First-principles data

formula & space group & case & method & result & experiment \\
\hline
Br2 Fe2 O5 Sr3 & I4/mmm & uniaxial [001] strain of +0.75% & PBE+D3(BJ) & a 3.921 Å; cell parameter along the c axis 25.75 Å; ρ 5.155 g/cm^3; ⟨d$_{NN}$⟩ 2.307 Å; minimum first-shell distance around Sr 2.538 Å; d$_{max}$ from Sr to its first coordination shell 2.872 Å & unstrained Br2 Fe2 O5 Sr3 (I4/mmm): a = 3.955, c = 25.415 Å (diffraction) \\
Ag2 As2 S3 Te3 & Cm & same cell size and shape as Ag$_2$Sb$_2$S$_3$Te$_3$ & PBEsol & DOS within ~0.2 eV of E$_F$ 0.333 states/eV per atom & - \\